Calculated properties

With r2SCAN, we obtain for LiPVO4 in Cmcm a largest local spin magnetic moment μ_spin of 2.630 Bohr magnetons.
Calculations on Li4Cr3MnO8 in P-1 with r2SCAN yield a largest local spin magnetic moment μ_spin of 3.710 Bohr magnetons.
Calculations on SrYNiO4 in Pnma with r2SCAN yield a largest local spin magnetic moment μ_spin of 0.860 Bohr magnetons.
Calculations on Sc4Co4Ge5Si2 in I4/mmm with PBE yield a largest local spin magnetic moment μ_spin of 0.000 Bohr magnetons.
Calculations on Na2PtCrF7 in Cc with r2SCAN yield a largest local spin magnetic moment μ_spin of 2.850 Bohr magnetons.
With PBE+U, we obtain for Ba2FeTaO6 in Fm-3m a largest local spin magnetic moment μ_spin of 4.136 Bohr magnetons.
Calculations on ScCrWO6 in P321 with PBE+U yield a largest local spin magnetic moment μ_spin of 2.940 Bohr magnetons.
Calculations on a sheet of HfMoZr2Te8 with HSE03 (remark: doubtful: the run may have ended in a false, metastable or unconverged electronic or spin state) yield a largest local spin magnetic moment μ_spin of 1.917 Bohr magnetons.
With PBE+U, we obtain for Ba4Hf3VO12 in P4/mmm a largest local spin magnetic moment μ_spin of 1.000 Bohr magnetons.
Calculations on NaCaFeF6 in P-31c with r2SCAN yield a largest local spin magnetic moment μ_spin of 4.290 Bohr magnetons.
With revPBE, we obtain for MnFe2Al in R-3m (ε_biax = +2% in the (11-20) plane) a largest local spin magnetic moment μ_spin of 2.142 Bohr magnetons.
Calculations on K2V2O5F2 in C2/c with PBE+U yield a largest local spin magnetic moment μ_spin of 0.000 Bohr magnetons.
With vdW-DF, we obtain for an atomically thin sheet of MnCdCl4 a largest local spin magnetic moment μ_spin of 4.669 Bohr magnetons.
With r2SCAN, we obtain for Ag2Pb2Fe3O6 in C2/m a largest local spin magnetic moment μ_spin of 3.390 Bohr magnetons.
With PBE+U, we obtain for SrNiPO5 in C2 a largest local spin magnetic moment μ_spin of 2.010 Bohr magnetons.
Calculations on Cs2CoSe2 in Ibam with PBE (remark: not the ground state) yield a largest local spin magnetic moment μ_spin of 2.264 Bohr magnetons.
With LDA+U, we obtain for BaSrMn2O6 in P-6m2 (AFM stacking of FM (0001) layers) a largest local spin magnetic moment μ_spin of 2.886 Bohr magnetons.
Calculations on Li2FeO3 in Cmc21 ((100) biaxial strain, ε_∥ = +2%, ε_⊥ = 0) with r2SCAN yield a largest local spin magnetic moment μ_spin of 3.076 Bohr magnetons.
Calculations on Rb3MoI6 in Fm-3m (at 15 GPa) with RPBE yield a largest local spin magnetic moment μ_spin of 2.085 Bohr magnetons.
Calculations on CaCoF4 in Cmmm with PBEsol yield a largest local spin magnetic moment μ_spin of 2.626 Bohr magnetons.
Measurements on unstrained CrN (orthorhombic antiferromagnetic, Pnma) find an ordered moment of 2.36 μB (for Cr, neutron diffraction). With revPBE, we obtain for CrN in I4/mmm (ε_[001] = -1%, uniaxial) a largest local spin magnetic moment μ_spin of 2.109 Bohr magnetons.
Calculations on BiFe2AlO6 in R3 with PBEsol+U yield a largest local spin magnetic moment μ_spin of 4.277 Bohr magnetons.
Calculations on V2GeO4F2 in Pnma with r2SCAN+rVV10 yield a largest local spin magnetic moment μ_spin of 1.521 Bohr magnetons.
With PBEsol, we obtain for MnCoW2O8 in P2 (-2.25% uniaxial strain along [001], other dimensions held) a largest local spin magnetic moment μ_spin of 4.044 Bohr magnetons, a strain energy E_s of 5.301 meV per atom and a uniaxial stress σ (positive in tension) of -6.696 GPa.
With RPBE, we obtain for MoCu2Al in F-43m (on the lattice of NiCu2Al) (remark: doubtful) a largest local spin magnetic moment μ_spin of 0.888 Bohr magnetons.
Calculations on LuMn3Fe4O12 in Immm with r2SCAN yield a largest local spin magnetic moment μ_spin of 4.060 Bohr magnetons.
Calculations on Bi2FeAlO6 in P4/mmm (at 3 GPa) with PBE (remark: doubtful) yield a largest local spin magnetic moment μ_spin of 2.270 Bohr magnetons.
With PBE+U, we obtain for Ca2GdBiO6 in Fm-3m a largest local spin magnetic moment μ_spin of 6.830 Bohr magnetons.
With LAK, we obtain for GdVO4 in I41/amd (-1% biaxial strain in the (110) plane) a largest local spin magnetic moment μ_spin of 6.702 Bohr magnetons.
As measured, LiCrO2 (R-3m) has an ordered moment of 2.68 μB (for Cr, neutron diffraction). Calculations on LiCrO2 in C2/m with SCAN yield a largest local spin magnetic moment μ_spin of 2.771 Bohr magnetons.
With r2SCAN+rVV10, we obtain for SbMnO3 in I4mm a largest local spin magnetic moment μ_spin of 3.515 Bohr magnetons.
With PBEsol+U, we obtain for Rb2MnTe2 in Ibam (ε_biax = -0.75% in the (001) plane) a largest local spin magnetic moment μ_spin of 4.499 Bohr magnetons.